Computed values

Crystal  Symmetry  System  Functional  Remark  Result  experimental value
PtMgIn  F-43m  -  PET-OMat-S (machine-learned potential)  -  cell volume per atom 22 Å3/atom  -
Y<sub>2</sub>BiO<sub>2</sub>  I4/mmm, No. 139  -  DFT-PBEsol  doubtful  cell parameter along the c axis 13.35 Å  a = 3.873, c = 13.278 Å (ThCr2Si2 type, polycrystal, nominal O content x = 2.0, excess interstitial O, powder XRD Rietveld)
HfCuNiAl  F-43m, No. 216  -  DFT (LDA)  -  cell volume per atom 14 Å3/atom  -
ZrPt<sub>2</sub>S<sub>3</sub>Se<sub>3</sub>  Cm, No. 8  -  rVV10  -  Voigt–Reuss–Hill shear modulus 22.68 GPa; Hill Young's modulus E<sub>H</sub> 57.52 GPa; Voigt-Reuss-Hill Poisson ratio ν<sub>VRH</sub> 0.268  -
orthorhombic ZrMo<sub>2</sub>O<sub>8</sub>  -  under uniaxial strain of +2% in the [010] direction, other dimensions fixed  DFT-HSE06  -  computed direct gap E<sub>g</sub>,dir 4.846 eV  -
TiRuAl<sub>5</sub>  P4/mmm, No. 123  -  DFT-r2SCAN  -  electrical resistivity at 300 K 15 μΩ-cm  -
Zn<sub>2</sub>Sn<sub>2</sub>S<sub>3</sub>Se  Cm, No. 8  -  DFT-PBEsol  -  E<sub>form</sub> -0.5 eV/atom  -
Cu2GaBS4  I-4  -  r2SCAN+D4  without LO-TO splitting  highest Γ-point phonon frequency 607 1/cm  -
InGaS<sub>2</sub>  P2<sub>1</sub>/m, No. 11  under biaxial strain of +0.8% in the (010) plane  DFT-r2SCAN  without LO-TO splitting  highest Γ-point phonon frequency 427 1/cm  -
BaWF6  Fm-3m  +2% uniaxial strain along [001]  r2SCAN+rVV10  -  computed bandgap 0.0 eV  -
Hf3SnS8  P-3m1  -  r2SCAN+D3(BJ)  -  alloy formation enthalpy from the P-3m1 parent compounds HfS<sub>2</sub> and SnS<sub>2</sub> 46.26 meV/atom  -
Li<sub>2</sub>SrSnTe<sub>3</sub>Se  Cm, No. 8  -  DFT-r2SCAN  -  E<sub>form</sub> -1.1 eV/atom  -
BaPtSn  P-6m2, No. 187  -  DFT-HSE06  -  cell volume per atom 30 Å3/atom  -
hexagonal FeGe  -  -  HISS  without LO-TO splitting  highest Γ-point phonon frequency 308 1/cm  FeGe (cubic B20, P213): highest zone-centre phonon = 290 cm⁻¹ (single crystal, far-infrared reflectivity)
GeSi<sub>5</sub>  Imm2, No. 44  under an applied pressure of 2 GPa  PBEsol+SOC  -  computed bandgap 0.4 eV  -
Hg<sub>3</sub>MgZn<sub>3</sub>Se<sub>7</sub>  P1, No. 1  -  DFT-PBEsol  -  electron effective mass 0.04 m0  -
Er<sub>2</sub>PdAg  P4/mmm, No. 123  -  MACE-MPA-0 (machine-learned potential)  -  C44 33.31 GPa; Voigt-Reuss-Hill Poisson ratio ν<sub>VRH</sub> 0.315; longitudinal sound speed in the polycrystalline material 3.356 km/s; polycrystalline transverse sound velocity 1.746 km/s; Debye temperature from elastic wave velocities 206.5 K  -
MgH<sub>4</sub>O<sub>2</sub>I<sub>2</sub>  C2/m, No. 12  -  r2SCAN+D3(BJ)  -  hole effective mass (harmonic mean over directions) 0.936 m0  -
MoTi<sub>8</sub>  I4/mmm, No. 139  -  DFT-PBEsol  -  cell volume per atom 16 Å3/atom  -
beta-Si<sub>3</sub>N<sub>4</sub>  P6<sub>3</sub>/m, No. 176  under an applied pressure of 6 GPa  PET-MAD-S 1.6 (machine-learned potential)  -  directionally averaged lattice thermal conductivity κ<sub>L</sub> at 300 K 157.0 W/(m K); basal-plane (⊥ c) lattice thermal conductivity at T = 300 K 100.8 W/(m K); lattice thermal conductivity parallel to c (300 K) 269.5 W/(m K); isotopically pure lattice thermal conductivity κ<sub>pure</sub> at 300 K, averaged over x, y and z 164.3 W/(m K)  Si3N4 (P63/m) at ambient pressure: thermal conductivity = 30 W/(m K) (ceramic, hot-pressed, average of commercial grades), thermal conductivity = 69 W/(m K) (in the basal plane, 300 K); Si3N4 (β, P63/m) at ambient pressure: thermal conductivity = 180 W/(m K) (single crystal, along c, single grain within a sintered ceramic, thermoreflectance microscopy)
Cd3ZnSTe3  R3m  +1.5% biaxial strain in the (11-20) plane  DFT-HSE06  -  computed bandgap 1.0 eV  -
BaMgSiSn<sub>2</sub>  I-4m2, No. 119  -  DFT-HSE06  -  lowest zone-centre optic mode frequency (negative when imaginary) 30.66 1/cm  -
Sr8Co3Ru  Pm-3m  -  MACE-MPA-0 (machine-learned potential)  -  cell volume per atom 35 Å3/atom  -
Hf<sub>3</sub>TaRh<sub>2</sub>  P4/mmm, No. 123  -  DFT-PBEsol  -  lattice constant a 3.261 Å; cell parameter along the c axis 9.959 Å; density 14.46 g/cm³; avg. NN distance r<sub>NN</sub> 2.818 Å  -
Sc2GaP  Cmcm  -0.5% biaxial strain in the (001) plane  DFT-PBEsol  -  cell volume per atom 19 Å3/atom  -
Al<sub>6</sub>AsSb<sub>5</sub>  Pmm2, No. 25  -  DFT-HSE06  -  computed direct gap E<sub>g</sub>,dir 1.537 eV  -
La4Mg3Ga  R-3m  at 1 GPa  DFT-HSE06  without LO-TO splitting  highest Γ-point phonon frequency 211 1/cm  -
Ga<sub>3</sub>BN<sub>2</sub>P<sub>2</sub>  P-4m2, No. 115  -  DFT-PBEsol  -  bulk modulus B<sub>0</sub> 146 GPa  -
ScHfNbO<sub>6</sub>  P-31c, No. 163  -  DD-RSH-CAM  -  computed bandgap 5.8 eV  -
Li2CdSiSe4  I-4  -0.8% uniaxial strain along [100]  DFT-HSE06  -  cell parameter along the c axis 11.15 Å; density 4.021 g/cm³; avg. NN distance r<sub>NN</sub> 2.398 Å; smallest first-neighbour distance of silicon 2.278 Å; maximum first-shell Si–neighbour separation r<sub>max</sub> 2.279 Å; average transverse strain 0.272 %  -
YZn<sub>2</sub>Ga<sub>2</sub>  Fmmm, No. 69  -  r2SCAN+rVV10  -  computed bandgap 0.0 eV  -
RbLiZrF<sub>6</sub>  P312, No. 149  -  LAK  -  cell volume per atom 17 Å3/atom  -